Computed values

MnPt₆Zn₅ [Cmmm, No. 65] by r2SCAN meta-GGA -> enthalpy of formation -0.65 eV/atom
2H-MoTe₂, non-spin-polarized by r2SCAN meta-GGA -> enthalpy of formation -0.30 eV/atom; vs lab value: MoTe2 (P21/m): formation enthalpy -84 kJ/mol (powder, 298.15 K, quoted from O'Hare and Hope)
LaRe₂Si₂ [Imma, No. 74] by r2SCAN meta-GGA -> enthalpy of formation -0.59 eV/atom
Cu₁₂(CO₄)(PO₄)₃ [P3m1, No. 156] by r2SCAN meta-GGA -> enthalpy of formation -1.11 eV/atom
BaPd₅Si₂ [Immm, No. 71] by r2SCAN meta-GGA -> enthalpy of formation -0.70 eV/atom
HfS [Fm-3m, No. 225] by r2SCAN meta-GGA -> enthalpy of formation -1.24 eV/atom
Y₆Se₂S₃ [C2/m, No. 12] by r2SCAN meta-GGA -> enthalpy of formation -1.96 eV/atom
TlSbTe₂ [R-3m, No. 166] by r2SCAN+rVV10 -> enthalpy of formation -0.25 eV/atom
Tb2MnSbO7 [Imma] by r2SCAN+U -> enthalpy of formation -2.88 eV/atom
Na3SmBr6 [R3] by r2SCAN meta-GGA -> enthalpy of formation -1.94 eV/atom
MgMn₈Si₁₀O₃₀ [P1, No. 1] by r2SCAN+U -> enthalpy of formation -2.72 eV/atom
Cd2ZnSe2S [Cmc21] by HSEsol -> enthalpy of formation -0.79 eV/atom